First-principles data

ZrSiC2 (P63mc) by DFT-PBEsol → unit cell dimension a 3.353 Å, c-axis lattice parameter 10.83 Å
ilmenite-type lithium metatantalate by DFT-PBEsol → elastic stiffness coefficient c44 18.54 GPa, highest zone-center phonon frequency of the computed cell 776.5 1/cm, Poisson's ratio νH in the Hill approximation 0.315, aggregate compressional wave velocity VP 4.472 km s⁻¹, isotropic aggregate VS 2.324 km s⁻¹, elastic Debye temperature θD 346.8 K; vs lab value: LiTaO3 (R3c): longitudinal speed of sound = 6.19 km/s, transverse speed of sound = 3.6 km/s; LiTaO3 (trigonal, R3c): Poisson's ratio = 0.207 (298 K, Hill average of single-crystal elastic constants), Debye temperature = 527.6 K (298 K, from elastic constants, Hill average of measured adiabatic single-crystal elastic constants)
aluminium sulphide (Cc), neutral interstitial Cu (Cu(i)), 30-atom cell by r2SCAN+D3(BJ)-ATM → computed widest gap in the density of states around EF 2.981 eV, computed occupied-unoccupied gap 0.000 eV; vs lab value: undoped Al2S3 (α, P61): band gap = 4.1 eV (300 K)
Bi2Sb2SeS3Te2, neutral S vacancy (site 1 of 3) in a sheet, 20-atom cell by DFT-PBE (remark: doubtful) → E_vac − E_CBM 4.59 eV
Mg4CdSe5 (11-20) surface (R3m), 6.4 Å film by DFT-PBE → mean nearest-neighbour distance 2.549 Å, geometric slab thickness excluding atomic radii 4.759 Å, shortest interatomic distance 2.513 Å
Al4AsP3 (P-43m) by DFT-PBEsol → bulk modulus B 83 GPa
Th2Zn (I4/mcm), Cd substituting for Zn, 25% Cd by DFT-r2SCAN → unit cell dimension a 7.723 Å, c-axis lattice parameter 5.558 Å, ⟨dNN⟩ (dopant site, 2-fold coordination) 2.779 Å, per-atom volume change ΔV/V0 2.655 %
GaAlP2 (Cm) by GFN1-xTB (tight binding) → volume per atom 21.9 Å³ per atom
MnFeP2S6 (C2), 2D sheet, 1 layer by rev-vdW-DF2 → mean nearest-neighbour distance 2.143 Å, height difference Δz between the highest and lowest atoms 3.155 Å, unit cell dimension a 5.912 Å
ε-Ag3Sn (100) surface (Pmmn), 9.8 Å film by DFT-PBE → mean nearest-neighbour distance 2.966 Å, geometric slab thickness excluding atomic radii 7.414 Å, shortest interatomic distance 2.945 Å
delafossite copper(I) gallium oxide by B3LYP → computed widest gap in the density of states around EF 2.870 eV, computed occupied-unoccupied gap 2.870 eV; vs lab value: band gap = 2.55 eV (powder, optical absorption)
TaW2MoS8 (Pmm2) by r2SCAN+rVV10 (remark: doubtful: it includes the strain energy of another functional's geometry) → formation enthalpy -1.06 eV atom⁻¹